Within HSE12s, VCuAu2 [I-4m2] (remark: not the ground state; doubtful) is found to have a cell volume per atom of 16.3 Å3/atom. Within r2SCAN+SOC, Nb3Si5As [C2] (on the lattice of Nb3Ge5As) is found to have a calculated energy band gap of 0.00 eV. YZnAsO [P4/nmm] was studied in DFT-HSE06, where its calculated energy band gap equals 1.84 eV. Measurements on it find a band gap of 1.9 eV (optical). Within DFT-r2SCAN, Co₆Zn₃SnPb₂ [Immm] is found to have an E_f of 0.30 eV atom⁻¹. Within rVV10, PtSe₂ [R3̄m] is found to have a cell volume per atom of 23.5 Å3/atom. Experimentally, PtSe2 (P-3m1) has a volume of 20.18 Å³/atom (diffraction). Within TPSSh, In₂AlAsSb₂ [I4̄m2] is found to have a calculated energy band gap of 0.69 eV. zinc blende GaSb (+1.5% (110) biaxial strain) was studied in DFT (LDA), where its calculated energy band gap equals 0.00 eV. When unstrained GaSb (F-43m) is measured, the band gap is 0.67 eV. NbWIrCu [Pmm2] was studied in PET-OMat-S (machine-learned potential) (remark: without LO-TO splitting), where its highest Γ-point phonon frequency equals 235 1/cm. SrMgZnGa₂ [I4̄m2] (under 3 GPa pressure) was studied in DFT-PBEsol (remark: without LO-TO splitting), where its highest Γ-point phonon frequency equals 268 1/cm. BaSnO₃ [R3̄] was studied in MACE-MPA-0 (machine-learned potential), where its cell volume per atom equals 16.9 Å3/atom. As measured, BaSnO3 (Pm-3m) has a volume of 13.87 Å³/atom (diffraction). Within PET-OMAD-S (machine-learned potential), ScGaAl₂N₄ [Pmm2] (+1% (001) biaxial strain) is found to have a cell volume per atom of 11.7 Å3/atom. LaPtSi [I4₁md] (-1% (001) biaxial strain) was studied in DFT-r2SCAN, where its out-of-plane strain normal to (001) equals 0.954 %. Within vdW-DF2, Sn5C [P3m1] is found to have a calculated energy band gap of 0.00 eV. Within DFT (LDA), Rb₂TiF₆ [Fm3̄m] is found to have a cell volume per atom of 15.7 Å3/atom. Within PBEsol+D3(BJ), BaSrGe₂O₆ [Fm3̄m] is found to have an E_f of -2.51 eV atom⁻¹. YWN₃ [R3c] (ε_[112̄0] = -2%, uniaxial) was studied in DFT-r2SCAN, where its mean transverse strain ε_trans equals 0.899 %. Within DFT-r2SCAN, CSi₇ [Amm2] is found to have a DOS near E_F (about ±0.2 eV) of 0.054 states/eV per atom, a G_VRH of 75.87 GPa, a Hill-averaged Young's modulus of 183.9 GPa, a Hill-averaged Poisson ratio of 0.212, a Vickers hardness H_V from an empirical formula of 11.46 GPa and a longitudinal sound speed in the polycrystalline material of 9.136 km/s. Within HSE06+D3, Ca₂In₂S₅ [P3̄m1] is found to have a lowest q = 0 optical phonon frequency ν_opt (minus sign if imaginary) of 23.13 1/cm. Within DFT-PBEsol, Mo₃N [R3̄c] is found to have a DOS near E_F (about ±0.2 eV) of 0.711 states/eV per atom. Within HISS, YCd₂SbO₆ [R3] is found to have a lowest q = 0 optical phonon frequency ν_opt (minus sign if imaginary) of 92.02 1/cm. BaSe₂ [C2/c] was studied in DD-r2SCANH+SOC, where its calculated min. direct gap equals 2.058 eV. bcc Li (ε_[001] = -1.2%, uniaxial) was studied in HISS, where its calculated energy band gap equals 0.00 eV. As measured, unstrained Li (bcc, Im-3m) has a band gap of 0 eV (a metal, no gap). B2 NiMn [Pm3̄m] (ε_[001] = +1.5%, uniaxial) was studied in DFT-HSE06 (remark: without LO-TO splitting), where its highest Γ-point phonon frequency equals 254 1/cm. wurtzite-kesterite Ag₂ZnSiS₄ was studied in DFT-PBEsol, where its cell length a equals 6.369 angstrom, its cell parameter along the b axis equals 6.519 angstrom, its unit-cell parameter c equals 10.03 angstrom, its volumetric mass density equals 4.497 g/cc, its nearest-neighbor distance averaged over all atoms equals 2.247 angstrom and its β (conventional cell) equals 129.1 deg. When it is measured, the density is 4.366 g/cm³ (monoclinic, calculated from X-ray cell).